Simulation summary

compound, symmetry, experimental value, method, result
"MoTe₂:Nb ([Nb] = 10^19.7 cm⁻³, growth temperature 800 °C, anion share 1)", -, -, HSE06 with charged-cell correction, acceptor ionization energy 0.108 eV
Ni₂TbP₂, I4/mmm, volume 14.01 Å³/atom (diffraction), r2SCAN, cell volume per atom 13.9 Å³/atom